With PET-OMAD-S+D3(BJ) (machine-learned potential), we obtain for Hg2PbSiP4 (I-4) a compression modulus of 74 GPa. Calculations on SrTiO3 (I4/m) with r2SCAN (remark: doubtful) yield a conduction-band effective mass of 1.90 m0. Experiment gives SrTiO3 (phase not stated) an electron mass of 5 m_e (1.4e+20 carriers per cm³, 0.3 to 4 K, density-of-states, all ellipsoids, n-type, electronic heat capacity). With PET-OMat-S (machine-learned potential), we obtain for WPt6Ti5 (Cmmm) a compression modulus of 199 GPa. With r2SCAN, we obtain for Mn2PbAl (P4/mmm) (remark: doubtful: the cells may differ in a second way, such as a distortion that only some of them made, so their differences needn't come from the stated change) a maximum spin magnetic moment on a single atom of 3.855 Bohr magnetons. Calculations on MoB-type WB with MS1 yield a density of electronic states g(E) within roughly 0.2 eV on either side of the Fermi level of 0.291 states/eV per atom. Calculations on YTiTa2O8 (P2) with HSEsol yield a maximum spin magnetic moment on a single atom of 0.875 Bohr magnetons. With PBEsol, we obtain for BaPbZr2O6 (Amm2) (fixed BaPbTi2O6 cell) (remark: doubtful) a conduction-band effective mass of 0.76 m0. Calculations on BaSrAl2F10 (C2) with PET-MAD-S 1.6 (machine-learned potential) yield a Voigt–Reuss–Hill shear modulus of 25.27 GPa, an isotropic Young's modulus in the Voigt–Reuss–Hill (VRH) scheme of 53.85 GPa, a ν (Hill average) of 0.066, a polycrystalline longitudinal sound velocity of 3.792 km/s, a polycrystalline shear wave velocity of 2.586 km/s and a Debye temperature (elastic) of 342.4 K. Calculations on TiCrP (P-62m) (+2.4% biaxial strain in the (0001) plane, other dimensions held) with optB88-vdW yield a density of electronic states g(E) within roughly 0.2 eV on either side of the Fermi level of 0.569 states/eV per atom. With r2SCAN, we obtain for TiMoAl6 (C2/m) a volume of 15.1 Å^3/atom. With SevenNet-0 (machine-learned potential), we obtain for Mg4Zn2S3Te3 (P3m1) (external pressure of 3 GPa) a volume of 25.4 Å^3/atom. Calculations on SrCa2MoN4 (Pmn21) (external pressure of 8 GPa) with DD-r²SCANH yield a calculated direct band gap of 4.171 eV. Calculations on VF3 (Pm-3m) (up-up-down-down spin configuration) with HSE06 yield a maximum spin magnetic moment on a single atom of 1.536 Bohr magnetons. Calculations on Sr2ZnGa (R3m) with PET-OMat-S (machine-learned potential) yield a formation energy per atom of -0.28 eV per atom. With PET-OMat-S (machine-learned potential), we obtain for Ba2Mg6Si2Ge (Ima2) a volume of 26.2 Å^3/atom. Calculations on Tl4SiGeS10 (P1) with PET-OMat-S (machine-learned potential) yield a compression modulus of 16 GPa. Calculations on Cd3ZnS4 (R-3m) (external pressure of 12 GPa) with MACE-MPA-0 (machine-learned potential) yield a volume of 17.5 Å^3/atom. With LDA, we obtain for TaTiRu10 (Pmmm) (remark: doubtful: it includes the strain energy of another functional's geometry) a formation energy per atom of -0.08 eV per atom. Calculations on FeCu2 (P21/m) with PET-OMat-S (machine-learned potential) (remark: not the ground state) yield a Debye temperature (elastic) of 381.9 K. Calculations on MgTi4N5 (Immm) with r2SCAN yield an a-axis length of 3.001 angstrom, a cell length b of 4.225 angstrom, a unit-cell edge length c of 15.01 angstrom, a ρ_calc of 4.986 g cm⁻³ and a mean nearest-neighbor separation of 2.108 angstrom. With HSE06, we obtain for BaO6Br2 (C2/c) a Debye temperature (elastic) of 227.5 K. With PBEsol, we obtain for ZrPdSi (P-62m) a polycrystalline shear wave velocity of 3.264 km/s and a Debye temperature (elastic) of 429.3 K. Calculations on WFe3Ni4 (I4/mmm) (external pressure of 8 GPa) with r2SCAN yield a density of electronic states g(E) within roughly 0.2 eV on either side of the Fermi level of 0.588 states/eV per atom, a spin polarization around the Fermi energy of -6.86 % and a maximum spin magnetic moment on a single atom of 2.877 Bohr magnetons. Calculations on NaPbRhH6 (F-43m) with AM05 yield a directionally averaged hole effective mass (harmonic mean) of 0.997 m0. Calculations on Y2Pt4ZnPb3 (P-4m2) with mBEEF (remark: doubtful: it includes the strain energy of another functional's geometry) yield a formation energy per atom of -0.59 eV per atom. Calculations on MgBeSi2As4 (I-4) ((001) plane strained biaxially by -3%) with LAK yield a calculated direct band gap of 1.843 eV. Calculations on VIr3 (I4/mmm) with r2SCAN yield a volume of 13.9 Å^3/atom. In experiments on VIr3 (Pm-3m), the volume is 13.83 Å³/atom (diffraction). With WC, we obtain for VAg8 (I4/mmm) (remark: doubtful: it includes the strain energy of another functional's geometry) a formation energy per atom of 0.16 eV per atom. Calculations on C7H12Cl6N6O6 (C2) (external pressure of 1 GPa) with HSE06+D3(BJ) yield a calculated direct band gap of 5.546 eV. With rev-vdW-DF2, we obtain for W3S2Se2Te2 (P3m1) a directionally averaged hole effective mass (harmonic mean) of 1.069 m0. Calculations on C5RuSe5 (C2/c) with r²SCAN+rVV10 yield a mean Ru-site bond distance (CN = 5) of 1.922 angstrom. With PET-OMat-S (machine-learned potential), we obtain for CsFe2P2 (I4/mmm) a volume of 20.7 Å^3/atom.